DFT results

| Crystal | Space group | Case | observed | Theory | Remark | Volume [Å³ per atom] |
|---|---|---|---|---|---|---|
| Pd3PtSn4 | Pm | - | - | r2SCAN meta-GGA | - | 19.5 |
| BeCdZn2Te4 | R3m, no. 160 | - | - | r2SCAN meta-GGA | - | 28.7 |
| Li2TlI3 | P-4m2, no. 115 | pressure: 1 GPa | - | DFT (PBEsol) | - | 31.3 |
| beta-PbO2 | - | - | volume = 13.87 Å³/atom (diffraction) | DFT (PBEsol) | - | 14.2 |
| Cd2SnGeAs4 | I-4, no. 82 | - | - | BEEF-vdW | - | 28.5 |
| GaP | P42/mnm | - | GaP (F-43m): volume = 20.24 Å³/atom (diffraction) | DFT (PBEsol) | - | 21.2 |
| Zn3STe2 | Cmc21, no. 36 | - | - | Stillinger-Weber (force field) | - | 25.4 |
| TaSnSe2 | P-6m2, no. 187 | - | - | rev-vdW-DF2 | - | 24.1 |
| InAg2Sb | R-3m, no. 166 | - | - | DFT (PBEsol) | - | 21.4 |
| LaNiMnGe2 | F222, no. 22 | - | - | HSE06 hybrid DFT | doubtful | 18.6 |
| SrCaLa2Rh | P4/mmm, no. 123 | - | - | MACE-MPA-0 (machine-learned potential) | - | 38.0 |
| Sn2ZrS4Se2 | P3m1, no. 156 | - | - | HSE06+D3(BJ) | - | 22.4 |